1. orthorhombic FeYO3 in Pnma: r2SCAN+U bulk modulus B0 194 GPa
2. Cu16OsMo7O32 in P1: r²SCAN (remark: the magnetic order is undecided) net magnetic moment μ 0.04 μ_B/atom
3. Ga3Zr3C5 in P6_3/mmc: r²SCAN modulus of rigidity (G) 148 GPa, elastic modulus 353 GPa
4. VZrO4 in P2/c, (010)-oriented surface: r2SCAN+U adsorption energy E_ads of H2O on a surface metal or metalloid cation -1.04 eV, adsorption energy E_ads of CO on a surface metal or metalloid cation -0.36 eV, ΔΔE_ads(CO − H2O) at a metal/metalloid ion site 0.68 eV
5. Bi2Ca2O5 in P-1, (100)-oriented surface: r²SCAN E_surf 0.45 J/m²
6. Zn2GaAsN4 in Pmn21, element: N: r²SCAN average N 1s screening shift 0.86 eV
7. olivine-type Mg2GeS4: r2SCAN+U, scaled to measurement Mn²⁺ emission energy (r2SCAN+U) 1.71 eV
8. Rb3NaMo2O8 in P-3m1: HSE06 calculated smallest direct gap 6.11 eV; vs observed: optical gap 4.84 eV (UV-vis-NIR diffuse reflectance edge)